When cubic perovskite lanthanum aluminium oxide is calculated with PBE, the unit-cell parameter a is 3.811 angstrom, the ρ is 6.418 g/cm^3, the mean NN distance is 2.063 angstrom and the avg. distance from Al to its 6 NNs is 1.905 angstrom. As measured, it has a = 3.792 Å (cubic, cubic cell). As measured, LaAlO3 (rhombohedral perovskite, R-3c) has a density of 6.51 g/cm³.

When a (110)-oriented surface of monoclinic W6C5 (space group C2/m, #12) (8.7 Å thick) is calculated with PBEsol, the work function Φ is 4.44 eV.

When a (100) film of CoCuAl (about 7 Å thick, with In for the outermost Al) is calculated with PBE, the mean NN distance is 2.497 angstrom, the thickness between the outermost atoms is 6.520 angstrom and the nearest-neighbour separation between a substitutional atom and the host film is 2.689 angstrom.

We ran PBE on a (110)-oriented surface of MoSi2-type Au2Al (space group I4/mmm, #139) (11.7 Å thick) and found that its work function Φ is 4.64 eV.

We ran r2SCAN on a (10-10)-oriented surface of hexagonal close-packed iridium (9.4 Å thick) and found that its surface energy is 2.37 J m⁻².

When In6Al2Sb5As3 (space group C2) is calculated with MACE-MPA-0 (machine-learned potential), the polycrystalline shear modulus in the Voigt-Reuss-Hill approximation is 19.37 GPa, the modulus of elasticity (Hill average) is 50.88 GPa, the maximum zone-centre phonon frequency ω_max of the modelled cell is 315.0 1/cm, the ΔH_mix relative to In3AlSb4 (Pmm2) and In3AlAs4 (Pmm2) is 13.43 meV/atom, the ν (Hill average) is 0.313 and the HV (empirical estimate) is 2.925 GPa.

When the neutral P vacancy (next to 1 Al, 1 Ga and 2 In) in orthorhombic In2AlGaP3As (space group Amm2, #38) (supercell of 32 atoms) is calculated with PBEsol (remark: doubtful), the total spin moment ms of the cell is 0.329 μ_B and the maximum site-projected spin moment is 0.043 μ_B.

When a neutral As-on-Al antisite defect (next to 4 As) in tetragonal Al3PAs2 (space group I-4m2, #119) (54-site supercell, all Δμ = 0 relative to the elemental phases) is calculated with RPBE (remark: doubtful: it includes the strain energy of another functional's geometry), the defect formation enthalpy ΔHf is 2.53 eV.

When the neutral W vacancy in tetragonal WMoO6 (space group P4mm, #99) (32-site supercell, all Δμ = 0 relative to the elemental phases) is calculated with PBEsol, the defect formation enthalpy ΔHf is 16.32 eV.

When a substitutional Li impurity at the Zn site in rhombohedral K4ZnAsP (space group R3m, #160) (substituted fraction x = 1/4) is calculated with r2SCAN+rVV10, the maximum site-projected spin moment is 0.167 μ_B.

When a (110)-oriented surface of tetragonal CoCuAl2 (space group P4/mmm, #123) (6.0 Å thick) is calculated with PBEsol, the total magnetic moment per atom is 0.04 μ_B/atom.

We ran PET-MAD-S 1.6 (machine-learned potential) on a substitutional As impurity at the S site in trigonal TaMoSSe3 (space group P3m1, #156) (substituted fraction x = 1/4) (remark: doubtful: it includes the strain energy of another functional's geometry) and found that its energy of substitution is 1.31 eV.

We ran PBEsol on neutral Cu at an interstitial site in hexagonal Ge3C (space group P63mc, #186) (supercell of 32 atoms) and found that its N(E) within ~0.4 eV of EF is 0.210 states/eV per atom.

When hexagonal EuAu5 (space group P6/mmm, #191) is calculated with r2SCAN, the total magnetic moment per atom is 1.18 μ_B/atom. Experiment gives it a net moment of 1.17 μB/atom (at 2 K, by magnetisation measurements, on a single crystal).

We ran PBE on Ti substituting for Lu in Lu2CoAl8 (space group Cmmm) (1 in 6) (remark: doubtful: it includes the strain energy of another functional's geometry) and found that its energy of substitution is 0.27 eV.

When trigonal Ta2NbV3N6 (space group P31m, #157) is calculated with PBEsol, the cell volume per atom is 11.6 Å3/atom.